DFT results

Q: What does r2SCAN with spin–orbit coupling give for Co3Ir2 (#166)?
A: The orbital moment μL of Ir for spins parallel to the c axis is 0.032 μ_B and the Ir orbital magnetic moment (spin quantization axis along a) is 0.099 μ_B.

Task: estimate the r2SCAN with HSE06 band edges result for a N interstitial in alpha-NaFeO2-type SrHfN2 (#166) (in the growth that favours it most) (remark: further charges may be stable).
Answer: formation energy at the VBM for charge state +2 2.49 eV

Q: What does DFT-r2SCAN give for Ca13Zn2 (#2)?
A: The zz component of the Zn electric-field-gradient tensor in its principal axis system is -1.92 ×10²¹ V/m², the EFG asymmetry (Zn) is 0.36, the magnitude of the Zn quadrupole coupling constant is 5.66 MHz and the position of the highest-frequency peak in the zinc NQR spectrum is 1.66 MHz.

Task: estimate the r2SCAN+rVV10 result for Ba8Pd3Cu (#166).
Answer: magnitude of the Cu quadrupole coupling constant 5.81 MHz and position of the highest-frequency peak in the copper NQR spectrum 2.91 MHz

Q: What does r2SCAN+U give for EuAuAs (P63/mmc)?
A: The paramagnetic Curie–Weiss temperature is -4.4 K.
Experiment gives it a Curie-Weiss temperature of 3.3 K (along c, from a Curie–Weiss fit, on a single crystal).

Task: estimate the DFT-HSE06 result for a Ca vacancy in double perovskite Ba2CaTeO6.
Answer: double donor level (+2/+1) above Ev 0.59 eV

Task: estimate the DFT-HSE06 result for an O vacancy in M-type HoTaO4 (site 8f at 0.24 0.47 0.21) (remark: 4f levels left out).
Answer: double acceptor level (−1/−2) above Ev 5.59 eV and double acceptor level (−1/−2) below Ec 0.13 eV

Task: estimate the r2SCAN+rVV10 with HSE06 band edges result for the rhombohedral Sr2NBr (0001)/trigonal BiPO4 (0001) heterojunction (remark: this method missed its lab check).
Answer: barrier height for electrons going from the substrate to the film 1.15 eV

Q: What does r2SCAN+rVV10 give for cubic Cu3TaTe4 (100) on tetragonal LaSF (001)?
A: The separation work is 0.66 J/m² and the interface dipole potential is 0.04 eV.

Q: What does DFT-r2SCAN give for a neutral V vacancy in AgMgVO4 (Pnma) (V-rich) (remark: ends as another defect, in which one Ag atom has left its own site and ends 0.9 Å from the empty one)?
A: The net moment change is 1 μ_B.

Task: estimate the r2SCAN with spin–orbit coupling result for Mn2FeAl (#44).
Answer: μ_orb of Fe (spins ∥ b) 0.041 μ_B and Fe orbital magnetic moment (spin quantization axis along a) 0.040 μ_B

Q: What does DFT-r2SCAN give for the 193Ir Mössbauer spectrum of CoIr2 (#164)?
A: The Mössbauer quadrupole splitting of iridium is 0.40 mm/s, the zz component of the Ir electric-field-gradient tensor in its principal axis system is 2.61 ×10²¹ V/m² and the EFG asymmetry (Ir) is 0.00.

Q: What does HSE06 with spin–orbit coupling give for Ag2O3 (#43)?
A: The intrinsic Seebeck coefficient along the a axis at 900 K is -755 μV/K, the undoped thermopower at 900 K with ∇T along b is -760 μV/K and the Sc (undoped, 900 K) is -742 μV/K.

Q: What does r2SCAN with HSE06 band edges give for W at the As position in As2O5 (#92) (site 4a at 0.1 0.1 0) (remark: further charges may be stable)?
A: The emission bandwidth at room temperature for hole capture by a center of charge 0 is 0.65 eV.

Task: estimate the DFT-r2SCAN result for the GaAs (100)/Yb3Si5 interface.
Answer: energy per unit interface area -0.24 J/m²

Task: estimate the r2SCAN with spin–orbit coupling result for Fe2CuAl (#139).
Answer: orbital moment μL of Fe for spins parallel to the c axis 0.047 μ_B, orbital moment μL of Al for spins parallel to the c axis 0.000 μ_B, Fe orbital magnetic moment (spin quantization axis along a) 0.052 μ_B and Al orbital magnetic moment (spin quantization axis along a) -0.003 μ_B